DFT results

Q: What does PBEsol give for In1 N3 Sc2 (#123) (+3% uniaxial strain parallel to [001])?
A: The minimum optical phonon frequency ω$_{min}$ at the Γ point (imaginary modes negative) is 89.14 cm⁻¹.

Q: What does GFN1-xTB (tight binding) give for 27R-carborundum (biaxial ε$_{∥}$ = +2%, (0001) plane)?
A: The theoretical lowest direct band-gap energy E$_{dir}$ is 3.071 eV.
In experiments on unstrained SiC (cubic, F-43m), the smallest direct gap is 6.0 eV (300 K).

Task: estimate the PET-OMat-S (machine-learned potential) result for CdGa$_{2}$Se$_{4}$ (cadmium selenogallate) (#39).
Answer: E$_{f}$ -0.60 eV atom⁻¹

Q: What does PBEsol give for Bi2 Cl8 S2 Zn3 (#12)?
A: The E$_{f}$ is -0.89 eV atom⁻¹.

Q: What does PBE+D3(BJ) give for ZnGeN$_{2}$ (zinc germanium dinitride) (#187)?
A: The cell volume per atom is 13.0 Å³/atom.
As measured, ZnGeN2 (Pna21) has a volume of 11.40 Å³/atom (diffraction).

Task: estimate the r2SCAN result for Cs1 F9 Mn1 Zn3 (#188).
Answer: largest single-site spin moment (m$_{max}$) 4.630 Bohr magnetons

Task: estimate the WC result for Al3 As2 P1 (#156) (biaxial ε$_{∥}$ = +0.5%, (0001) plane).
Answer: cell volume per atom 22.3 Å³/atom

Task: estimate the vdW-DF result for ordered Hf$_{0.6}$Zr$_{0.4}$Se$_{1.2}$Te$_{0.8}$ (#156).
Answer: DOS near E$_{F}$ (about ±0.4 eV) 0.216 states/eV per atom

Task: estimate the optB88-vdW result for zinc-blende niobium(III) nitride (#216).
Answer: cell volume per atom 13.7 Å³/atom
As measured, NbN (Fm-3m) has a volume of 10.57 Å³/atom (diffraction).

Task: estimate the PBEsol result for SiGe (P21/m) (+2% biaxial strain in the (001) plane).
Answer: largest Si–ligand distance in the first coordination shell 2.437 Å and relative change in the (001) interplanar spacing -0.863 %

Q: What does rev-vdW-DF2 give for AgAlTe2 (R3m)?
A: The cell volume per atom is 25.2 Å³/atom.
When AgAlTe2 (I-42d) is measured, the volume is 29.31 Å³/atom (diffraction).

Task: estimate the PBE result for Mo1 N2 Nb1 (#25) (fixed WMoN$_{2}$ cell).
Answer: theoretical band gap 0.00 eV

Task: estimate the MACE-MPA-0+D3(BJ) (machine-learned potential) result for an ultrathin sheet of Pt1 S2 Se2 Sn1 (ε$_{biax}$ = +4.5% in plane).
Answer: minimum optical phonon frequency ω$_{min}$ at the Γ point (imaginary modes negative) 81.13 cm⁻¹

Task: estimate the GFN1-xTB (tight binding) result for ordered WSe$_{1.5}$S$_{0.5}$ (#8) (biaxial ε$_{∥}$ = +1.5%, (100) plane).
Answer: cell volume per atom 18.7 Å³/atom

Task: estimate the PET-OMat-S (machine-learned potential) result for ordered In$_{0.5}$Ga$_{0.5}$Te (#166).
Answer: E$_{f}$ -0.25 eV atom⁻¹

Task: estimate the PBE+D3(BJ) result for Al1 B6 N6 P1 (#42).
Answer: DOS near E$_{F}$ (about ±0.4 eV) 0.055 states/eV per atom